DFT results

orthorhombic Hf₃IrN (Cmcm); r2SCAN; ε2^inter(3 eV) 11; ε2^inter(5 eV) 10
monoclinic CsRbSiTeSe₂ (C2/m); r²SCAN+rVV10 shifted to the HSE06 gap; refractive index along the b axis at 589 nm 2.05; index of refraction for 589 nm light polarized perpendicular to the bc-plane 2.20; index of refraction along c at a wavelength of 589 nm 2.31
orthorhombic Sc₃PS₂ (Immm); r2SCAN; ρλ product along the least favorable axis 17.0 ×10⁻¹⁶ Ω m²
triclinic CaYbC₂Br (P1̄); r2SCAN; Br NQCC (absolute value) 24.7 MHz; maximum bromine nuclear quadrupole resonance (NQR) frequency 13.2 MHz
Sn4SBr6 (C2/m); r²SCAN+rVV10; formation energy relative to the convex hull 12 meV atom⁻¹; cohesive energy (E_coh) 3.11 eV per atom; mass density 4.92 g/cm³; formation enthalpy with spin-orbit coupling -0.751 eV per atom
orthorhombic La₃Pd₂Cu₉ (Immm); r2SCAN; ε2^inter(0.5 eV) 93; ε2^inter(0.75 eV) 52; ε2^inter(1 eV) 43; ε2^inter(1.25 eV) 29; ε2^inter(1.5 eV) 19; ε2^inter(2 eV) 15
tetragonal Ba₂PtAu₃Sb₄ (P4̄m2); r²SCAN+rVV10; plasma energy ħω_p 3.97 eV; Fermi-surface rms average of vF 6.54 ×10⁵ m/s; ρ0 × λ 21.8 ×10⁻¹⁶ Ω m²; minimum plasma frequency 2.40 eV; Drude plasma energy (maximum over directions) 4.55 eV; resistivity–mean free path product along the best axis 17.0 ×10⁻¹⁶ Ω m²
CaCo3Rh3As4 (P-6m2); r2SCAN; V/N 14.8 Å³ per atom
monoclinic RbSrMnCl₅ (C2/c); r²SCAN+U+rVV10; V/N 32.2 Å³ per atom
monoclinic Cs₂CaV₂O₇ (P2₁/c); HSE06; calculated energy gap 5.09 eV
tetragonal Cs₃NiCl₇ (P4/mbm); r²SCAN + spin-orbit coupling; spin-splitting energy ΔE (VB) 0.00 meV; coefficient α of the SOC-induced valence-band spin splitting 0.00 eV Å; spin-splitting energy ΔE (CB) 0.00 meV; conduction-band spin-splitting constant α 0.00 eV Å
CsAuC2 (P4/mmm); r²SCAN shifted to the HSE06 gap; calculated absorption threshold measured from the band-gap energy 0.00 eV; direct-transition absorption onset at α = 10 × 10⁴ cm⁻¹ 3.05 eV; direct absorption coefficient at 589 nm 0.00 per μm; ideal solar cell efficiency η (thickness L = 0.5 μm, direct absorption) 7.3 %
rhombohedral Ca₂Zn₁₇ (R3̄m); r2SCAN; ħω_p (intraband, unscreened) 4.89 eV; lowest plasmon excitation energy 11.95 eV; −ε′/ε″ (633 nm) 0.27; solar energy absorption of an opaque layer 27 %; luminous transmittance of a 10 nm thick film 13 %; energy width ΔE of the hyperbolic window 0.00 eV
tetragonal VMo₂O₆ (P4₂/mnm); HSE06; calculated band gap in one spin channel 4.04 eV
monoclinic LiTlSrO₃ (P2₁/m); r2SCAN; E(VB) − E(VB−1) 0.06 eV
trigonal Ca₂MgAu₆ (P3̄m1); r2SCAN; optical dielectric constant (real part, 633 nm) -13; imaginary part of the dielectric constant at a wavelength of 633 nm 12
rhombohedral Pd₂CuAg (R3m); r2SCAN; ε2^inter(0.5 eV) 29; ε2^inter(0.75 eV) 29; ε2^inter(1 eV) 26; ε2^inter(1.25 eV) 23; ε2^inter(1.5 eV) 21; ε2^inter(2 eV) 16
tetragonal LaY₆In (P4/mmm); r2SCAN; ε2^inter(0.5 eV) 61; ε2^inter(0.75 eV) 54; ε2^inter(1 eV) 42; ε2^inter(1.25 eV) 33; ε2^inter(1.5 eV) 25; ε2^inter(2 eV) 16
monoclinic Sc₆GeSe₃S₂ (C2/m); r2SCAN; ħω_p (intraband, unscreened) 3.95 eV; smallest principal Drude plasma energy ħω_p 3.32 eV; lowest plasmon excitation energy 18.40 eV; solar energy absorption of an opaque layer 53 %; luminous transmittance of a 10 nm thick film 52 %; energy width ΔE of the hyperbolic window 0.00 eV
ZnO2 (Pa-3); GW (G0W0@r²SCAN); calculated energy gap 5.11 eV [lab value: ZnO2 (Pa-3): band gap = 4.6 eV (nanostructure, optical absorption)]
trigonal Na₂ThAs₂ (P3̄m1); r²SCAN+rVV10; effective mass of conduction electrons within the a–b plane 0.62 m₀; electron m* (∥ c) 1.1 m₀
orthorhombic ScZr₂Ni₃Al₃ (Amm2); r2SCAN; N(EF) 0.48 per eV per atom
Sr(OH)F (Pmn21); r2SCAN; Sr-site Vzz 4.40 ×10²¹ V/m²; ηQ(Sr) 0.81; Sr NQCC (absolute value) 32.4 MHz; maximum strontium nuclear quadrupole resonance (NQR) frequency 5.11 MHz; O-site Vzz 12.3 ×10²¹ V/m²; ηQ(O) 0.03
cubic PtZnBi (F4̄3m); r2SCAN; ħω_p (intraband, unscreened) 6.20 eV; lowest plasmon excitation energy 13.79 eV; solar energy absorption of an opaque layer 39 %; luminous transmittance of a 10 nm thick film 23 %; mean interband ε″ (800–2500 nm) 21
La(CO3)(OH) (P212121); r2SCAN; E(VB) − E(VB−1) 0.00 eV
C6H14ClNO6 (P21); HSE06; calculated smallest direct band-gap energy Eg,dir 7.29 eV; calculated band gap including spin-orbit coupling 7.21 eV
cubic MnCoRuGe (F4̄3m); HSE06; calculated energy gap 0.00 eV
monoclinic ordered Sn₀.₅Ge₀.₅S₂ (C2/m); r²SCAN+rVV10; V/N 21.5 Å³ per atom
CsTlHfCl6 (P-31c); r²SCAN+rVV10; average volume of cesium atoms by Bader partitioning 38.6 Å³; average volume of thallium atoms by Bader partitioning 33.9 Å³; average volume of hafnium atoms by Bader partitioning 11.5 Å³; average volume of chlorine atoms by Bader partitioning 34.4 Å³
monoclinic Ba₂Sn₂Sb₂P (C2/m); r²SCAN+rVV10; ħω_p (intraband, unscreened) 2.17 eV; smallest principal Drude plasma energy ħω_p 1.51 eV; lowest plasmon excitation energy 11.44 eV; solar energy absorption of an opaque layer 57 %; luminous transmittance of a 10 nm thick film 31 %; energy width ΔE of the hyperbolic window 0.00 eV
orthorhombic Y₇Pd₂Pt₂ (Imm2); r2SCAN; average volume of yttrium atoms by Bader partitioning 18.9 Å³; average volume of palladium atoms by Bader partitioning 35.7 Å³; average volume of platinum atoms by Bader partitioning 38.9 Å³
tetragonal Ca₂ScAg₂ (P4/mbm); r2SCAN; formation energy from the elements -0.17 eV per atom